{"compound": "orthorhombic Ag2SO4", "space_group": "Fddd", "system": "-3% biaxial strain in the (100) plane", "method": "HSE06@PBE", "computed direct gap Eg,dir [eV]": 3.328}
{"compound": "PbSnNF", "system": "sheet, -2.4% biaxial strain in its plane", "method": "PBEsol", "remark": "doubtful: the gap is so narrow that the bands may be crossed or inverted", "computed direct gap Eg,dir [eV]": 0.429}
{"compound": "CdZnSSe", "space_group": "P-6m2", "lab value": "Cd0.5Zn0.5S0.5Se0.5 (wurtzite, P63mc): band gap = 2.45 eV (film, 300 K, optical transmission)", "method": "HSE03", "computed direct gap Eg,dir [eV]": 1.971}
{"compound": "InGa2Al3N6", "space_group": "P3m1", "system": "(10-10) in-plane biaxial strain of -2.4%, no out-of-plane cell relaxation", "method": "LDA", "computed direct gap Eg,dir [eV]": 1.390}
{"compound": "ordered In0.5Ga0.5N", "space_group": "Pmc21", "lab value": "In0.5Ga0.5N (alloy, wurtzite, P63mc): band gap = 1.75 eV (film, 295 K, optical absorption)", "method": "LAK", "computed direct gap Eg,dir [eV]": 1.044}
{"compound": "MgAl2N2", "space_group": "R-3m", "system": "cell parameters taken from MgIn2N2", "method": "PBE+D3", "computed direct gap Eg,dir [eV]": 0.724}
{"compound": "Ga3Al3NAs5", "space_group": "Pmm2", "method": "HSE06@PBE", "computed direct gap Eg,dir [eV]": 1.209}
{"compound": "YAlO3", "space_group": "R-3c", "system": "+1% biaxial strain in the (0001) plane", "method": "rev-vdW-DF2", "computed direct gap Eg,dir [eV]": 5.061}
{"compound": "YAlSe3", "space_group": "P63/mmc", "method": "PBE", "remark": "doubtful: the gap is so narrow that the bands may be crossed or inverted", "computed direct gap Eg,dir [eV]": 0.090}
{"compound": "ordered Hg0.5Zn0.5Te", "space_group": "P3m1", "method": "PBE0", "computed direct gap Eg,dir [eV]": 1.270}
{"compound": "BAl2N3", "space_group": "P3m1", "method": "PBE", "computed direct gap Eg,dir [eV]": 4.074}
{"compound": "CaF2", "space_group": "Fm-3m", "system": "ε_[110] = +1.5%, uniaxial", "lab value": "unstrained CaF2 (fluorite, Fm-3m): smallest direct gap = 11.7 eV (single crystal, Γ15-Γ1 interband transition, above exciton peak, reflection spectra)", "method": "PBE0@PBE", "computed direct gap Eg,dir [eV]": 10.44}